First-principles data

CaTiO3 in R3m; rigid-ion Morse (force field) (remark: doubtful; without LO-TO splitting); highest zone-center phonon frequency 752 cm⁻¹
WNbCN in No. 25, -4.5% biaxial strain parallel to (010), zero out-of-plane strain; DFT (PBEsol) (remark: without LO-TO splitting); highest zone-center phonon frequency 778 cm⁻¹
NaAg2 in Fd-3m, at 2.5 GPa; PET-OMat-S (machine-learned potential) (remark: without LO-TO splitting); highest zone-center phonon frequency 222 cm⁻¹
wurtzite CdS in P63mc, +2.4% biaxial strain in the (0001) plane, other dimensions held; DFT (PBEsol) (remark: without LO-TO splitting); highest zone-center phonon frequency 278 cm⁻¹ [experiment: CdS (F-43m): highest zone-centre phonon = 246 cm⁻¹ (film, 4.1 nm, 100 K, in situ resonant Raman)]
B4PN3 in No. 215; DFT (PBE) (remark: without LO-TO splitting); highest zone-center phonon frequency 1153 cm⁻¹
aluminum tantalate in No. 65, +1.8% [100]/[001] shear strain; DFT (PBE) (remark: without LO-TO splitting); highest zone-center phonon frequency 821 cm⁻¹
hexagonal yttrium oxide in No. 164, +2% biaxial strain parallel to (10-10), zero out-of-plane strain; CHGNet 0.3.0 (machine-learned potential) (remark: without LO-TO splitting); highest zone-center phonon frequency 442 cm⁻¹ [experiment: unstrained Y2O3 (Ia-3): highest zone-centre phonon = 592 cm⁻¹ (powder, Raman)]
GaBNP in P-6m2, +1% biaxial strain in the (0001) plane; DFT-LDA (remark: without LO-TO splitting); highest zone-center phonon frequency 951 cm⁻¹
indium monoselenide in No. 58; DFT (PBEsol) (remark: without LO-TO splitting); highest zone-center phonon frequency 225 cm⁻¹ [experiment: InSe (γ (3R), R3m): highest zone-centre phonon = 225 cm⁻¹ (single crystal, A1 nonpolar mode, Raman scattering)]
WIr3O8 in C2/m; PET-MAD-S 1.6 (machine-learned potential) (remark: without LO-TO splitting); highest zone-center phonon frequency 752 cm⁻¹
TiPbLa2O6 in No. 148; r2SCAN+rVV10 (remark: without LO-TO splitting); highest zone-center phonon frequency 661 cm⁻¹
NbMoCN in No. 123; SevenNet-l3i5 (machine-learned potential) (remark: without LO-TO splitting); highest zone-center phonon frequency 521 cm⁻¹
PdTl2Cl4 in No. 123; MACE-MPA-0 (machine-learned potential) (remark: without LO-TO splitting); highest zone-center phonon frequency 304 cm⁻¹ [experiment: highest zone-centre phonon = 325.5 cm⁻¹ (powder, far-infrared absorption)]
rhombohedral antimony in No. 166, +1.2% biaxial strain parallel to (0001); PET-OMat-S (machine-learned potential) (remark: without LO-TO splitting); highest zone-center phonon frequency 147 cm⁻¹ [experiment: unstrained Sb (A7 (Sb-I), R-3m): highest zone-centre phonon = 149.8 cm⁻¹ (300 K, Raman spectroscopy)]
Ir2PtNiAl4 in Pm; PET-OMat-S (machine-learned potential) (remark: without LO-TO splitting); highest zone-center phonon frequency 380 cm⁻¹
Zn2CaP2 in No. 164, +1.5% biaxial strain parallel to (10-10); DFT (PBEsol) (remark: without LO-TO splitting); highest zone-center phonon frequency 292 cm⁻¹
ordered In0.5Ga1.5O3 in No. 146, uniaxial strain ε = -1.2% along [0001]; PET-OMAD-S (machine-learned potential) (remark: without LO-TO splitting); highest zone-center phonon frequency 648 cm⁻¹
fluorite cadmium fluoride in No. 225, at the lattice parameters of CaF2; DFT (PBE) (remark: without LO-TO splitting); highest zone-center phonon frequency 274 cm⁻¹ [experiment: unstrained CdF2 (Fm-3m): highest zone-centre phonon = 315 cm⁻¹ (300 K, Raman scattering)]
strontium nitride iodide in No. 166, at the lattice parameters of Ba2NI; DFT (PBEsol) (remark: without LO-TO splitting); highest zone-center phonon frequency 300 cm⁻¹
boron thiophosphate in No. 23, +2.4% biaxial strain parallel to (001); rev-vdW-DF2 (remark: without LO-TO splitting); highest zone-center phonon frequency 694 cm⁻¹
Al3Ga2InN6 in No. 156, -2.4% biaxial strain parallel to (10-10), zero out-of-plane strain; DFT (r2SCAN) (remark: without LO-TO splitting); highest zone-center phonon frequency 887 cm⁻¹
AlZnScC2 in No. 115, at 12 gigapascals; DFT (PBEsol) (remark: without LO-TO splitting); highest zone-center phonon frequency 619 cm⁻¹
NiRhFe2 in No. 123; PET-OMat-S (machine-learned potential) (remark: without LO-TO splitting); highest zone-center phonon frequency 242 cm⁻¹
TaCoSi2 in Pmmm; PET-OMat-S (machine-learned potential) (remark: without LO-TO splitting); highest zone-center phonon frequency 355 cm⁻¹
Li5MgP in No. 123; PET-OMat-S (machine-learned potential) (remark: without LO-TO splitting); highest zone-center phonon frequency 427 cm⁻¹
Ag2GaAlO4 in Pc; SevenNet-0 (machine-learned potential) (remark: without LO-TO splitting); highest zone-center phonon frequency 783 cm⁻¹
ordered Mg0.5Hg0.5S in No. 160; DFT-LDA (remark: without LO-TO splitting); highest zone-center phonon frequency 341 cm⁻¹
ordered Ga0.5Al0.5Sb in No. 115; WC (remark: without LO-TO splitting); highest zone-center phonon frequency 324 cm⁻¹
ScTlF4 in No. 123, uniaxial strain ε = +3% along [001]; DFT (PBEsol) (remark: without LO-TO splitting); highest zone-center phonon frequency 517 cm⁻¹
BiNa3O4 in No. 65, -1.6% biaxial strain parallel to (001); PET-OMat-S (machine-learned potential) (remark: without LO-TO splitting); highest zone-center phonon frequency 539 cm⁻¹
LiYInP2 in Pmmm; DFT (PBEsol) (remark: without LO-TO splitting); highest zone-center phonon frequency 408 cm⁻¹
YPt2Sn2 in I4/mmm; PET-OMat-S (machine-learned potential) (remark: without LO-TO splitting); highest zone-center phonon frequency 213 cm⁻¹